formula; space group; system; method; remark; result; experiment
trigonal PbKCsF6; P3m1; -; HISS; -; cell volume per atom 18.8 Å³ per atom; -
monoclinic Ag4SiGeTe6; Cm; -; r2SCAN+rVV10; -; mixing enthalpy with respect to Imm2 Ag2GeTe3 and Imm2 Ag2SiTe3 -1.148 meV/atom; -
ZnMoF6; R-3; -; SevenNet-0 (machine-learned potential); -; cell volume per atom 14.9 Å³ per atom; -
rhombohedral As2Te3; -; -4.5% axial strain in the [0001] direction; HISS; -; theoretical lowest direct band-gap energy E_dir 0.369 eV; unstrained As2Te3 (C2/m): band gap = 1.0 eV (298 K)
BaZrF6; Cmme; +3% biaxial strain in the (001) plane; PET-OMat-S (machine-learned potential); -; lowest zone-centre optic mode frequency (negative when imaginary) -32.81 1/cm; -
tetragonal IrRh2V; P4/mmm; -; LAK; -; formation energy from the elements -0.45 eV/atom; -
trigonal Zn2HgCd3Te6; P3m1; at 0.5 GPa; DFT-HSE06; -; lowest zone-centre optic mode frequency (negative when imaginary) 18.62 1/cm; -
tetragonal Cu3Si; P4/mmm; in the Ru3Si lattice; DFT-r2SCAN; -; "density of states within about 0.2 eV of the Fermi energy 0.278 states/eV per atom; ⟨vF⟩ 8.532 10⁵ m/s; intraband plasma frequency ωp (isotropic average) 7.545 eV; basal-plane Drude plasma energy ħω_p 7.855 eV; ħω_p,c 6.884 eV; product of resistivity and electron mean free path, averaged over directions 8.677 10⁻¹⁶ Ω m²"; -
rhombohedral WPbF6; R-3; -; SevenNet-0 (machine-learned potential); -; "C44 16.70 GPa; ν_VRH 0.216; longitudinal wave velocity of the polycrystalline aggregate 1.887 km s⁻¹; polycrystalline transverse sound velocity 1.136 km s⁻¹; Debye temperature derived from elastic moduli 140.6 K"; -
cubic V; Im-3m; +0.75% axial strain in the [111] direction; DFT-r2SCAN; -; theoretical electronic band gap 0.00 eV; unstrained V (Im-3m): band gap = 0 eV (a metal, no gap)
cubic AlNiMnTi; F-43m; -; PBEsol+SOC; -; density of states within about 0.2 eV of the Fermi energy 0.468 states/eV per atom; -
triclinic Al2AgCuC2O2Cl8; P1; +1.5% axial strain in the [010] direction; HSE06+BSE; -; "exciton binding energy (lowest direct state) 3.075 eV; optical gap (lowest bright exciton) 3.613 eV"; -
monoclinic HfCs2Cl4Br2; C2/m; ε_biax = +3% in the (100) plane, all other strains zero; optB88-vdW; -; theoretical lowest direct band-gap energy E_dir 3.672 eV; -
MnCoNi4; Pmm2; -; DFT-PBEsol; -; formation energy from the elements 0.01 eV/atom; -
Ru4Al3Sn; Pmmm; -; SCAN+rVV10; -; formation energy from the elements -0.64 eV/atom; -
rhombohedral Zn3Ag2; R-3m; -; PET-MAD-S 1.6 (machine-learned potential); -; lowest zone-centre optic mode frequency (negative when imaginary) 86.30 1/cm; -
hexagonal GaBr2I; P6_3/mmc; biaxial ε∥ = -1%, (11-20) plane; DFT-HSE06; -; theoretical lowest direct band-gap energy E_dir 2.045 eV; -
Ag2InBS4; I-4; -; PET-OMat-S (machine-learned potential); -; "lowest zone-centre optic mode frequency (negative when imaginary) 35.45 1/cm; directionally averaged lattice thermal conductivity κL at 300 K 0.679 W/(m K); lattice thermal conductivity κ⊥ (normal to c) at 300 K 0.691 W/(m K); c-axis lattice thermal conductivity at 300 K 0.655 W/(m K); mean phonon thermal conductivity κph at 300 K, excluding phonon-isotope scattering 0.683 W/(m K)"; -
HfZrSnS6; R3; -; r2SCAN+D3(BJ); without LO-TO splitting; highest Γ-point phonon frequency 332 1/cm; -
trigonal Mo4Si2CN; P-3m1; -; r2SCAN-L; -; cell volume per atom 12.7 Å³ per atom; -
CaAg3Al2; Cmmm; -; PET-OMAD-S (machine-learned potential); -; lowest zone-centre optic mode frequency (negative when imaginary) 68.55 1/cm; -
hexagonal WS; P-6m2; -; DFT-HSE06; doubtful: it includes the strain energy of another functional's geometry; formation energy from the elements 0.25 eV/atom; -
rhombohedral ZnGeSe3; R-3; -; DFT (LDA); doubtful: it relaxed to a cell whose proportions differ from the given one's by over 8%; cell volume per atom 21.5 Å³ per atom; -
tetragonal Ag2SeI4; I4/m; in the Ag2TeI4 lattice; r2SCANh; -; theoretical lowest direct band-gap energy E_dir 2.215 eV; -